Computed values

As measured, GeO2 (P42/mnm) has a volume of 9.21 Å³/atom (diffraction).
Q: What does PBEsol+D3(BJ) give for germania (GeO₂) in I4̄m2?
A: The V/N is 17 Å3/atom.

Measurements on Nd2O2S (P-3m1) find a volume of 18.31 Å³/atom (diffraction).
Task: estimate the SevenNet-0 (machine-learned potential) result for neodymium oxysulfide (Nd₂O₂S) in P3̄m1.
Answer: V/N 19 Å3/atom

In the lab, ZrO2 (P42/nmc) shows a volume of 11.16 Å³/atom (diffraction).
Task: estimate the PET-OMat-S (machine-learned potential) result for tetragonal zirconium dioxide.
Answer: V/N 12 Å3/atom

As measured, unstrained Mn5Si3 (P63/mcm) has a volume of 12.44 Å³/atom (diffraction).
Task: estimate the DFT (PBEsol) result for Mn₅Si₃ in P6₃/mcm (+1.5% biaxial strain parallel to (0001)).
Answer: V/N 11 Å3/atom

Q: What does PET-OMat-S (machine-learned potential) give for La2CoAlO6 in P4/mmm?
A: The V/N is 11 Å3/atom.

Q: What does DFT (PBE) give for SnGeO4 in Pmn21 (-2.4% biaxial strain in the (001) plane)?
A: The V/N is 11 Å3/atom.

Task: estimate the LAK result for Hf₂Ti₃C₂N₃ in I4/mmm (+2.4% biaxial strain parallel to (001)).
Answer: V/N 11 Å3/atom

Q: What does DFT (PBEsol) give for Re₂YSiC in Cmcm (uniaxial strain ε = +1.5% along [100])?
A: The V/N is 15 Å3/atom.

Task: estimate the DFT (PBEsol) result for In₂AsSb in P3m1 (at 1.5 GPa).
Answer: V/N 30 Å3/atom

Q: What does MACE-MPA-0 (machine-learned potential) give for CaGe₂SiS₅ in Cm?
A: The V/N is 22 Å3/atom.

Q: What does rev-vdW-DF2 give for Mo2Re2SSe7 in P3m1?
A: The V/N is 20 Å3/atom.

Task: estimate the PET-MAD-S 1.6 (machine-learned potential) result for GaInP₂ in P3m1.
Answer: V/N 23 Å3/atom

Task: estimate the PBE+U result for GaCrMn₂O₅ in P6₃/mmc.
Answer: V/N 12 Å3/atom

Q: What does MACE-MPA-0 (machine-learned potential) give for ZrHfSi₂O₈ in Amm2?
A: The V/N is 12 Å3/atom.

Q: What does SevenNet-0 (machine-learned potential) give for Ru₃LuC in Pm3̄m (-2.4% biaxial strain parallel to (110))?
A: The V/N is 14 Å3/atom.

Q: What does SevenNet-l3i5 (machine-learned potential) give for NbSnPb₂O₆ in P4/mmm?
A: The V/N is 14 Å3/atom.

Task: estimate the TPSS result for SnSiO4 in P21/c (+1% uniaxial strain along [100]).
Answer: V/N 10 Å3/atom

Task: estimate the MACE-MPA-0 (machine-learned potential) result for InCd₃ in Pm3̄m.
Answer: V/N 24 Å3/atom

Task: estimate the PET-OMAD-S (machine-learned potential) result for Nb₃HfN₄ in P6̄m2 (-0.75% biaxial strain parallel to (101̄0)).
Answer: V/N 11 Å3/atom

Q: What does EAM (force field) give for Mo₃Fe₅ in Im3̄m (+3.6% biaxial strain parallel to (111))?
A: The V/N is 14 Å3/atom.

Task: estimate the GFN1-xTB (tight binding) result for Ni₃CoSi₈ in C2/m (uniaxial strain ε = +1% along [010]).
Answer: V/N 15 Å3/atom

Measurements on MgTiO3 (R-3) find a volume of 10.25 Å³/atom (diffraction).
Q: What does r2SCAN meta-GGA give for geikielite (magnesium metatitanate)?
A: The V/N is 10 Å3/atom.

Q: What does DFT (PBEsol) give for InScO₃ in C2/m?
A: The V/N is 13 Å3/atom.

Task: estimate the DFT (PBE) result for Bi₂V₃Sc₃ in Amm2 (at 2 GPa) (remark: doubtful).
Answer: V/N 20 Å3/atom